We ran DFT-PBEsol on GaAlO₃ (Cm, #8) ((001) plane strained biaxially by -1%) and found that its unit cell dimension a is 11.92 Å, its b is 2.954 Å, its length of lattice vector c is 5.772 Å, its density is 4.871 g/cc, its mean nearest-neighbor separation is 1.823 Å and its shortest O–X distance (X in the first shell) is 1.774 Å. When BaSr₂Ru₃O₉ (Cmmm, #65) is calculated with DFT-PBE, the volume per atom is 12.7 Å3/atom. When RuNiSi4 (P4/mmm) is calculated with MACE-MPA-0 (machine-learned potential) (remark: doubtful: it relaxed to a cell whose proportions differ from the given one's by over 8%), the C44 is 39.35 GPa, the Poisson's ratio from the Hill-averaged bulk and shear moduli is 0.423, the longitudinal sound speed in the polycrystalline material is 6.230 km/s, the isotropic aggregate VS is 2.269 km/s and the Debye temperature ΘD from the average sound velocity is 315.6 K. We ran DFT-PBE on ScBN₂ (C2/m, #12) ((001) plane strained biaxially by +2.4%) and found that its unit cell dimension a is 11.47 Å, its b is 2.767 Å, its length of lattice vector c is 5.397 Å, its density is 3.616 g/cc, its mean nearest-neighbor separation is 1.679 Å and its shortest N–X distance (X in the first shell) is 1.428 Å. When SnGe₂Se₃ (C2/m, #12) ((010) plane strained biaxially by +2.25%) is calculated with MACE-MPA-0 (machine-learned potential), the energy relative to the unstrained structure is 6.901 meV per atom and the mean biaxial stress (tension positive) is 1.867 GPa. When HgS (α (trigonal)) is measured, the band gap is 2.0 eV. We ran PBE0 on wurtzite mercury sulfide (P6₃mc, #186) and found that its computed band gap is 1.09 eV. In the lab, TaPbSe2 (P-6m2) shows a = 3.45, c = 9.35 Å (alpha phase, hexagonal, X-ray diffraction). When TaPbSe₂ (P6̄m2, #187) is calculated with DFT-PBEsol, the unit cell dimension a is 3.422 Å, the length of lattice vector c is 9.363 Å, the density is 9.549 g/cc, the mean nearest-neighbor separation is 2.691 Å, the shortest Pb–X distance (X in the first shell) is 3.022 Å and the distance from lead to the furthest atom in its first coordination sphere is 3.022 Å. When lanthanum hexaboride (Pm3̄m, #221) is calculated with DFT-PBE, the lowest zone-center optical phonon frequency (negative if imaginary) is 180.9 cm⁻¹. We ran DFT-PBEsol on Co₄Cu (Cm, #8) (-1% uniaxial deformation along [100]) and found that its computed band gap is 0.00 eV. We ran DFT (LDA) on ordered Mg₀.₅Zn₀.₅SnO₂ (P4mm, #99) and found that its average electron effective mass is 0.50 mₑ. We ran PET-OMAD-S (machine-learned potential) on luzonite-type Ga₀.₇₅In₀.₂₅P and found that its Vickers hardness predicted by an empirical model is 5.867 GPa, its longitudinal sound speed in the polycrystalline material is 5.395 km/s, its isotropic aggregate VS is 2.989 km/s and its Debye temperature ΘD from the average sound velocity is 357.2 K. When Pt₄AlTlP₃I₃ (P3m1, #156) (-1.5% uniaxial deformation along [0001]) is calculated with DFT-PBEsol, the unit cell dimension a is 7.369 Å, the length of lattice vector c is 5.429 Å, the density is 9.659 g/cc, the mean nearest-neighbor separation is 2.513 Å, the shortest Tl–X distance (X in the first shell) is 2.887 Å and the distance from thallium to the furthest atom in its first coordination sphere is 2.972 Å.